ZnHgS₂ (space group Pmn2₁, orthorhombic) by Stillinger-Weber (force field) → isotropic shear modulus μ (Hill approximation) 27.05 GPa, Young's modulus E in the Hill approximation 73.06 GPa, highest Gamma-point phonon wavenumber of the calculated cell 452.9 cm⁻¹
Mn₆AgZnN₂ (space group P4/mmm, tetragonal) by GGA-PBE → electronic DOS in a window of about ±0.4 eV centered on the Fermi energy 0.836 states/eV per atom, spin polarisation near the Fermi level -12.98 %, largest local spin magnetic moment μ_spin 3.143 Bohr magnetons
AlGaP₂ (space group P4̄m2, tetragonal), 1 + 1 superlattice by GGA-PBEsol → atomic volume 21 Å3/atom
AlFe₂ (space group Fd3̄m, cubic) by MACE-MPA-0 (machine-learned potential) → E_f -0.1 eV atom⁻¹
SrNaInHg (space group P4/mmm, tetragonal), 2 + 2 superlattice by r2SCAN+SOC → electronic DOS in a window of about ±0.4 eV centered on the Fermi energy 0.530 states/eV per atom
HfTiTaNbN₄ (space group P2/m, monoclinic), 1 + 1 superlattice by r²SCAN → atomic volume 11 Å3/atom
Co3Si2 (space group P-6m2) by GGA-PBEsol → electronic DOS in a window of about ±0.4 eV centered on the Fermi energy 0.999 states/eV per atom, spin polarisation near the Fermi level -25.63 %, largest local spin magnetic moment μ_spin 0.505 Bohr magnetons
orthorhombic SiS2 (space group Ibam) by PBE+D3(BJ) → atomic volume 24 Å3/atom; vs measured: volume 24.65 Å³/atom (diffraction)
ZrTiSi₂ (space group Pmn2₁, orthorhombic) by AM05 → electronic DOS in a window of about ±0.4 eV centered on the Fermi energy 0.383 states/eV per atom
PbI₂, 2D slab, two layers, turned 180°, I over a deeper I by r2SCAN+D3(BJ) → valence band maximum below the vacuum level 6.5 eV
CaH2 (space group Fm-3m) by GGA-PBE → longitudinal sound velocity vl (polycrystalline) 7.050 km/s, vt (polycrystal) 4.314 km/s, Debye temperature from elastic constants 595.9 K
Li₂BiSbS₄ (space group Pmma, orthorhombic), 2 + 2 superlattice by MACE-MPA-0 (machine-learned potential) → E_f -0.7 eV atom⁻¹
Hf₂N₂IBr, 2D slab by r2SCAN+rVV10 (remark: doubtful: it includes the strain energy of another functional's geometry) → E_f -1.9 eV atom⁻¹
B2 RbCl by r2SCAN+D3(BJ) → incompressibility 22 GPa; vs measured: bulk modulus 19.9 GPa (extrapolated to zero pressure, where this structure is unstable, at 300 K, by x-ray diffraction under compression, on a polycrystal)
InS, 2D slab, two layers, parallel, S over S by HSE06@PBE → theoretical band gap 2.3 eV
MoWO₆ (space group R3̄m, rhombohedral), 2 + 2 superlattice by PET-OMAD-S (machine-learned potential) → isotropic shear modulus μ (Hill approximation) 118.9 GPa, Young's modulus E in the Hill approximation 303.1 GPa, Hill-averaged Poisson ratio 0.275, longitudinal sound velocity vl (polycrystalline) 8.200 km/s, vt (polycrystal) 4.571 km/s, Debye temperature from elastic constants 633.2 K